Calculated properties

| Formula | Symmetry | Case | Method | Remark | Result | measured |
|---|---|---|---|---|---|---|
| Bi2Sn5S8 | P-3m1 | - | HSE06+D3 | - | volume 23.9 Å³/atom | - |
| Ca₂ZrO₄ | P4₁22, No. 91 | - | DFT-HSE06 | - | energy of formation -3.29 eV/atom | - |
| ScTi₂Rh₂ | I4/mmm, No. 139 | - | DFT-r2SCAN | - | shear modulus 15 GPa; Young's modulus 43 GPa | - |
| Al7W12TcO48 | P1 | - | DFT-r2SCAN | - | energy of formation -2.51 eV/atom | - |
| ordered Hf₀.₅Zr₀.₅N | P4/mmm, No. 123 | (210)-oriented surface | DFT-r2SCAN | - | surface energy 2.11 J/m2 | - |
| BaSr2Br6 | P-31m | - | DFT-HSE06 | - | computed least direct gap 5.72 eV | - |
| Ti₄NiC₂ | I4/mmm, No. 139 | (114)-oriented surface | DFT-r2SCAN | - | surface energy 2.15 J/m2 | - |
| Cd₂Sn₂Sb₃As | C2, No. 5 | - | DFT-r2SCAN | - | energy of formation -0.11 eV/atom | - |
| ZrGeTe₃ | C2/m, No. 12 | - | r2SCAN+rVV10 | - | density 5.85 g/cm³; energy above competing phases 103 meV/atom; cohesive energy 4.09 eV/atom; states at Fermi level 0.15 per eV per atom | - |
| Th₂Cu | I4/mcm, No. 140 | - | DFT-r2SCAN | - | density 11.47 g/cm³; energy above competing phases 11 meV/atom; cohesive energy 5.34 eV/atom; states at Fermi level 1.10 per eV per atom | - |
| CdAl₂Se₄ | Fd3̄m, No. 227 | - | DFT-HSE06 | - | computed least direct gap 2.52 eV | CdAl2Se4 (I-4): band gap 3.08 eV (13 K, optical energy gap) |
| CsZnP | P6₃/mmc, No. 194 | - | DFT-r2SCAN | - | shear modulus 26 GPa; Young's modulus 65 GPa | - |
| ZrTa2N | P4/nmm | - | DFT-r2SCAN | - | bulk modulus 223 GPa | - |
| YSi₂ | P6/mmm, No. 191 | aluminum dissolved at low concentration | DFT-r2SCAN | - | heat of solution of Al -0.22 eV; heat of solution of Al at saturation -0.15 eV; change of volume by one atom of Al 4.1 Å³ | - |
| Rb2Cd2TeO6 | C2/m | - | DFT-r2SCAN | - | density 5.60 g/cm³; energy above competing phases -29 meV/atom; cohesive energy 3.54 eV/atom | - |
| CaNi5Zn7 | Imm2 | (101) surface, no spin | DFT-r2SCAN | - | surface energy 1.42 J/m2 | - |
| Co₃AlSi₅ | C2/c, No. 15 | - | DFT-r2SCAN | - | density 4.94 g/cm³; energy above competing phases 32 meV/atom; cohesive energy 4.95 eV/atom; states at Fermi level 0.43 per eV per atom | - |
| NaLi₆Sn₂ | Pnnm, No. 58 | - | r2SCAN+rVV10 | - | net moment 0.00 μB/atom | - |
| SrV₂O₆ | C2/m, No. 12 | - | DFT-r2SCAN | - | volume 15.4 Å³/atom | SrV2O6 (Pnma): volume 12.49 Å³/atom (diffraction) |
| Ti₅Co | Cmcm, No. 63 | - | DFT-r2SCAN | - | volume 15.9 Å³/atom | - |
| Mg3CdS4 | Pmn21 | - | DFT-r2SCAN | - | binding energy of a hydrogen-like donor 91.7 meV; orbital radius of a hydrogen-like donor 11.5 Å; static permittivity that screens a point charge 6.9 | - |
| Sr₃Lu₄O₉ | R3, No. 146 | - | DFT-r2SCAN | - | density 7.50 g/cm³; energy above competing phases 53 meV/atom; cohesive energy 6.52 eV/atom | - |
| Nb₃Sb₂Te₅ | P4₂/mnm, No. 136 | (212)-oriented surface | DFT-r2SCAN | - | surface energy 0.91 J/m2 | - |
| TiSnO₄ | Cmmm, No. 65 | (100)-oriented surface | DFT-r2SCAN | on (100), next to O and Ti | energy of H2's fragments side by side in r2SCAN -0.53 eV | - |